Computed values

| Formula | Symmetry | Case | expt. | Method | Theoretical Eg [eV] |
|---|---|---|---|---|---|
| double perovskite LiLa₂RuO₆ | - | biaxially strained by -1.2% in the (001) plane | - | HSE06 | 2.26 |
| WTi₂Al₃ | Amm2 | +2.4% uniaxial deformation along [001] | - | HSE06 | 0.00 |
| Pb₃Sn₂MgS₆ | C2/m | - | - | PBEsol0 | 0.94 |
| C₆H₂Cl₂N₂O | P2₁2₁2₁ | - | - | GW (G0W0@PBEsol) | 4.33 |
| Y₃ScO₆ | R3̄ | +4.5% uniaxial deformation along [0001] | - | HSE06 | 5.96 |
| Ag₂Li₂MoO₄ | C2/m | - | - | N12 | 0.00 |
| alpha2-trititanium aluminide | - | biaxially strained by +2.4% in the (101̄0) plane | unstrained Ti3Al (P63/mmc): band gap = 0 eV (metallic, no gap) | HISS | 0.00 |
| C₃H₆NSb | C2/c | under 1 GPa pressure | - | r2SCAN+D3(BJ) | 3.68 |
| FeC₄O₄ | Ibam | -1% uniaxial deformation along [100] | - | HSE06 | 3.06 |
| triclinic cupric tungstate | - | - | band gap = 2.3 eV | SOGGA | 0.00 |
| H₄CuO₂Cl₂ | Pmna | under 7.5 GPa pressure | - | LDA+U | 1.06 |
| Mg₂Hg₄SSe₅ | P3m1 | - | - | HSE06 | 0.45 |
| YCoZn₄ | F4̄3m | under 7.5 GPa pressure | - | rSCAN | 0.34 |
| Ni₃Ag₃Ga₂ | Pmmm | lattice fixed to that of Ni₃Cu₃Ga₂ | - | HSE06 | 0.00 |
| Hf5Zn3 | P4/mmm | - | - | PBEsol | 0.00 |
| CaMn2O5 | Pmmn | +3% uniaxial strain along [001], other dimensions held | - | HSE06 | 1.91 |
| LiCuSO₄ | I4̄ | - | - | B1WC | 3.56 |
| Mg2V2O7 | P-1 | +3% biaxial strain in the (001) plane | - | M06-SX | 4.99 |
| rhombohedral divanadium trioxide | - | - | V2O3 (monoclinic, antiferromagnetic insulator, C2/c): band gap = 0.75 eV (single crystal, optical conductivity) | r2SCAN-L | 0.00 |
| Cu2FeAlO4 | P-3m1 | +3% biaxial strain in the (10-10) plane | - | WC | 0.00 |
| SrScS2 | Imma | C2/m order | - | HSE06 | 0.00 |
| Bi₂S₃O₁₀ | C2/c | lattice fixed to that of Bi₂Se₃O₁₀ | - | HSE06 | 4.81 |
| Y₂TaN₃O | Immm | under 15 GPa pressure | - | r2SCAN | 0.41 |
| YAgGa | C2/m | - | - | HSE06 | 0.00 |